Computed values

HSE06 hybrid DFT run on In2NSb (R3m) finished: formation energy = 0.22 eV/atom
DFT-LDA run on PbCd3Se4 (Cm) finished: volume = 27.7 Å³/atom
PBEsol on HSE06 bands + spin-orbit coupling run on wurtzite indium monophosphide (P6_3mc) finished: electron mobility at 300 K (mean over directions) = 3427 cm²/(V s), electron mobility at 300 K (in the basal plane) = 3213 cm²/(V s), electron mobility at 300 K (along c) = 3855 cm²/(V s), electron mobility at 300 K (along the stress) = 3213 cm²/(V s), electron mobility at 300 K (across the stress, on average) = 3534 cm²/(V s), hole mobility at 300 K (mean over directions) = 135.3 cm²/(V s) [measured: InP (F-43m): electron mobility = 4600 cm²/(V s) (295 K), hole mobility = 200 cm²/(V s) (300 K, handbook's upper value for pure samples); InP (cubic, -43m, F-43m): electron mobility = 4600 cm²/(V s) (300 K, undoped)]
DFT (PBEsol) run on Mg2CdZn3O6 (P3m1) finished: volume = 10.1 Å³/atom
r2SCAN+SOC run on LaRh3Ga2 (P6/mmm) finished: formation energy = -0.87 eV/atom
PBEsol0 run on NaAgLiSb (P6_3mc), +1% (0001) biaxial strain finished: volume = 21.6 Å³/atom
HSE06 hybrid DFT run on CuAl (Pm) finished: density of states within about 0.2 eV of the Fermi level = 0.203 states/eV per atom
DFT (PBEsol) run on CsRbP2F8 (C2) finished: bulk modulus = 13 GPa
DFT-LDA run on Mg3BN3 (P4/mmm) finished: formation energy = -1.22 eV/atom
r2SCAN meta-GGA run on InGa2AlSbAs3 (Amm2) finished: volume = 25.7 Å³/atom
SevenNet-0 (machine-learned potential) run on CuBiZrS4 (Imma) finished: lowest optical phonon at the zone centre (negative if imaginary) = 33.40 cm⁻¹
PET-OMAD-S (machine-learned potential) run on CsK3Cl4 (Cmmm) finished: lowest optical phonon at the zone centre (negative if imaginary) = 45.52 cm⁻¹
RPA@r2SCAN run on Sc2Pd2HgAu (Amm2) finished: formation energy = -0.80 eV/atom
r2SCAN meta-GGA run on beta-zirconium monosilicide (Cmcm) (remark: without LO-TO splitting) finished: highest zone-center phonon = 399 cm-1
r2SCAN meta-GGA run on Ti2Ru4NiAl3 (P4mm) finished: density = 7.854 g/cm³, mean distance to the nearest neighbour = 2.580 Å, lattice constant a = 3.028 Å, lattice constant c = 14.75 Å, mean distance from the Ni site to its 14 nearest neighbours = 2.754 Å
LDA+U run on strontium aluminum tantalate (I4/m) finished: electron effective mass = 0.76 m_e